{"compound": "RhAs3", "space_group": "Im-3", "method": "r2SCANh", "cell volume per atom [Å3/atom]": 19.0, "measured": "volume 18.86 Å³/atom (diffraction)"}
{"compound": "LuCo3B2", "space_group": "P6/mmm, #191", "method": "PBE0", "lattice parameter a [Å]": 5.032, "c-axis lattice parameter [Å]": 2.932, "measured": "a = 4.959, c = 3.035 Å (diffraction)"}